{"formula": "Ga2Pt2ScCa", "sg": "P-3m1", "case": "neutral Sc_{Pt} defect, 36-site supercell", "xc": "GGA-PBEsol", "density of electronic states g(E) within roughly 0.4 eV on either side of the Fermi level [states/eV per atom]": 0.600}
{"formula": "(101)-oriented CuUSb2 surface", "sg": "P4/nmm", "case": "t_film = 7.8 Å", "xc": "BEEF-vdW", "remark": "doubtful: it includes the strain energy of another functional's geometry", "surface energy per unit area [J/m^2]": 0.84}
{"formula": "(010)-oriented SnAg5 surface", "sg": "C2/m", "case": "t_film = 8.8 Å", "xc": "GGA-PBEsol", "surface energy per unit area [J/m^2]": 1.05}
{"formula": "BeRb4P2", "case": "(11-20) thin film, film thickness ~9 Å, plane indexed on the ordered lattice, Cd replacing the outermost Be atoms", "xc": "HSEsol", "calculated Eg [eV]": 0.87}
{"formula": "In2Al5As7", "sg": "Cm", "case": "Si substituting for Al (site 2 of 5), 1 in 15", "xc": "r²SCAN", "remark": "doubtful", "substitution energy E_sub [eV]": 2.14}
{"formula": "(110)-oriented NiCo2Fe3 surface", "sg": "P4mm", "case": "t_film = 6.9 Å", "xc": "PET-OMat-S (machine-learned potential)", "surface energy per unit area [J/m^2]": 2.45}
{"formula": "Zr2Pd9Ag", "sg": "P4/mmm", "case": "Co substituting for Pd (site 3 of 4), 1 in 18", "xc": "GGA-PBEsol", "lattice parameter along the a axis [Å]": 3.948, "cell parameter along the c axis [Å]": 11.80, "mean distance between the dopant and its 12 nearest neighbours [Å]": 2.757, "relative change in mean atomic volume [%]": -0.917}
{"formula": "(110)-oriented Sc5SiS4 surface", "sg": "I4/m", "case": "t_film = 11.6 Å", "xc": "DFT-LDA", "density of electronic states g(E) within roughly 0.2 eV on either side of the Fermi level [states/eV per atom]": 0.517}
{"formula": "Ir2CaSiGe", "sg": "P4/nmm", "xc": "r²SCAN", "formation energy [eV/atom]": -0.84}
{"formula": "Au5Pd2Mg", "sg": "Pbam", "case": "Cd_{Au} defect (site 3 of 3), site fraction 1/20", "xc": "OFR2", "density of electronic states g(E) within roughly 0.4 eV on either side of the Fermi level [states/eV per atom]": 0.263}
{"formula": "Pd6Ge2As", "sg": "P-62m", "xc": "rMS-RPBEl", "density of electronic states g(E) within roughly 0.2 eV on either side of the Fermi level [states/eV per atom]": 0.194}
{"formula": "Pd3TeSe3", "sg": "Cm", "xc": "r²SCAN", "average distance from Te to its 4 nearest neighbors [Å]": 2.723, "average distance from Se to its 4 nearest neighbors [Å]": 2.601}
{"formula": "(001)-oriented Pt4CaGe2 surface", "sg": "P4_2/mnm", "case": "t_film = 7.9 Å", "xc": "GGA-PBEsol", "electron work function [eV]": 4.51}
{"formula": "RhTiAs", "sg": "F-43m", "xc": "DFT-LDA", "Voigt–Reuss–Hill shear modulus [GPa]": 61.79, "VRH-averaged elastic modulus E [GPa]": 166.7, "C11 [GPa]": 241.3, "C12 [GPa]": 154.6, "C44 [GPa]": 78.36, "VRH Poisson's ratio": 0.349}
{"formula": "SnNi2", "sg": "P6_3/mmc", "xc": "HSE", "density of electronic states g(E) within roughly 0.4 eV on either side of the Fermi level [states/eV per atom]": 0.397}
{"formula": "In4Ba5S7Te4", "sg": "Imm2", "expt.": "a = 4.376, b = 39.11, c = 7.345 Å (293 K, diffraction, on the paper's own axes)", "xc": "HSE", "lattice parameter along the a axis [Å]": 4.395, "unit cell dimension b [Å]": 39.49, "cell parameter along the c axis [Å]": 7.430}
{"formula": "SnGe11", "sg": "Pm", "xc": "r²SCAN", "lattice parameter along the a axis [Å]": 7.052, "unit cell dimension b [Å]": 4.067, "cell parameter along the c axis [Å]": 9.970}
{"formula": "(110)-oriented Rh2TaHf3 surface", "sg": "P4/mmm", "case": "t_film = 9.2 Å", "xc": "HSE", "calculated Eg [eV]": 0.00}
{"formula": "Hg3SnSe4", "sg": "Pmn2_1", "xc": "r²SCAN", "volume [Å3/atom]": 31.3}
{"formula": "Ag2AuPt", "sg": "Pmm2", "xc": "HSE", "calculated Eg [eV]": 0.00}
{"formula": "(010)-oriented CoMo2W2 surface", "sg": "Cm", "case": "t_film = 9.4 Å", "xc": "r²SCAN", "density of electronic states g(E) within roughly 0.2 eV on either side of the Fermi level [states/eV per atom]": 0.747, "spin polarisation in the vicinity of the Fermi level [%]": 0.29, "highest spin moment of any atom [μB]": 1.838}
{"formula": "SnCrV3Te8", "sg": "R3m", "case": "neutral Va_{Te} defect (next to 1 Cr, 1 Sn and 2 V), 26-site supercell", "xc": "HSE", "net μ_spin per cell [μB]": 18, "highest spin moment of any atom [μB]": 3.565}
{"formula": "Lu3Te2SeH3", "sg": "R32", "xc": "vdW-DF-cx", "Voigt–Reuss–Hill shear modulus [GPa]": 61.88, "VRH-averaged elastic modulus E [GPa]": 148.4, "largest normal-mode wavenumber at the simulation cell's Brillouin-zone center [cm-1]": 1042, "VRH Poisson's ratio": 0.199, "longitudinal sound speed in the polycrystalline material [km/s]": 4.215, "speed of sound (shear waves, polycrystal) [km/s]": 2.584}
{"formula": "LaPtBN", "sg": "P4/nmm", "case": "(100) surface, 7.6 Å film", "expt.": "bulk LaPtBN (P4/nmm): band gap 0 eV (a metal, no gap)", "xc": "HSE", "calculated Eg [eV]": 0.00}
{"formula": "Ca2Co3O8", "sg": "C2/m", "xc": "BEEF-vdW", "density of electronic states g(E) within roughly 0.4 eV on either side of the Fermi level [states/eV per atom]": 0.464, "spin polarisation in the vicinity of the Fermi level [%]": -70.68, "highest spin moment of any atom [μB]": 0.705}
{"formula": "NbZrSe4", "sg": "P2/m", "xc": "DFT-LDA", "remark": "doubtful: it includes the strain energy of another functional's geometry", "formation energy [eV/atom]": -1.07}
{"formula": "NiIrBaSi2", "sg": "I-4m2", "xc": "MACE-MPA-0 (machine-learned potential)", "remark": "without LO-TO splitting", "highest phonon wavenumber at q = 0 (without LO–TO splitting) [cm-1]": 340}
{"formula": "(001)-oriented AgCsS3 surface", "sg": "C2/c", "case": "t_film = 10.3 Å", "xc": "MACE-MPA-0 (machine-learned potential)", "surface energy per unit area [J/m^2]": 0.11}
{"formula": "(11-20)-oriented AgCl surface", "sg": "R3m", "case": "t_film = 6.3 Å", "xc": "WC", "remark": "doubtful: it includes the strain energy of another functional's geometry", "surface energy per unit area [J/m^2]": 0.09}
{"formula": "BaScB2O6", "sg": "R-3", "case": "Ge substituting for B, 1 in 8", "xc": "r²SCAN", "substitution energy E_sub [eV]": 1.93}
{"formula": "Se2O", "sg": "C2", "xc": "rev-vdW-DF2", "remark": "doubtful", "volume [Å3/atom]": 19.0}
{"formula": "Ni7Pd3", "sg": "C2/m", "xc": "r²SCAN", "net magnetic moment μ [μ_B/atom]": 0.67}